According to SCAN, a sheet of 1T-TiSe2 (space group P-3m1) (4 layers) has an electronic density of states near the Fermi level (within about 0.2 eV) of 0.229 states/eV per atom. At the LAK level, O_i^0 in WC-type NbN (supercell size: 36 atoms) shows an electronic density of states near the Fermi level (within about 0.4 eV) of 0.065 states/eV per atom. At the PBE level, H_i^0 in Mg3ZnO4 (space group Pm-3m) (32-atom supercell, elemental reference states) shows a ΔE_f of 3.19 eV. At the GLLB-SC level, the (11-20) surface of SnGeSeTe (space group R3m) (6.3 Å slab) shows a computed bandgap energy of 0.64 eV. At the r2SCAN level, As_S (site 2 of 3) in Cd8S7Se (space group Cmmm) (1 in every 14 substituted) shows a unit-cell parameter a of 7.776 angstrom, a unit-cell edge length b of 22.07 angstrom, a unit cell dimension c of 3.885 angstrom, an average distance from the dopant site to its 6 nearest neighbors of 2.767 angstrom and a per-atom volume change ΔV/V_0 of 0.720 %. At the PBE level, Cl_B in LiB2C4 (space group Cmmm) (1 in every 8 substituted) shows a ΔE_sub of 1.92 eV. According to MACE-MPA-0+D3(BJ) (machine-learned potential), Ba3SrNb2O9 (space group P-3m1) has a volume of 16.0 Å³ per atom. As measured, Ba3SrNb2O9 (P63/mmc) has a volume of 16.33 Å³/atom (diffraction). At the PBE level, InCu3O2 (space group R-3m) shows an E_form of -0.42 eV/atom. At the PBE+D3 level, the (11-20) surface of GaAlAs2 (space group P3m1) (8.0 Å film) shows an electron affinity of 3.77 eV. At the PBE level, the (0 1 0) surface of ZrTiSi4 (space group Amm2) (7.2 Å slab) shows an electronic density of states near the Fermi level (within about 0.2 eV) of 0.625 states/eV per atom. At the r2SCAN+rVV10 level, V_Si^0 (site 1 of 2) in HfZrSi2O8 (space group I-4m2) (36-atom supercell, elemental reference states) (remark: doubtful: it includes the strain energy of another functional's geometry) shows a ΔE_f of 15.87 eV. At the PBE level, the (100) surface of RuB2 (space group Pmmn) (14.2 Å film) shows an electronic density of states near the Fermi level (within about 0.2 eV) of 0.263 states/eV per atom.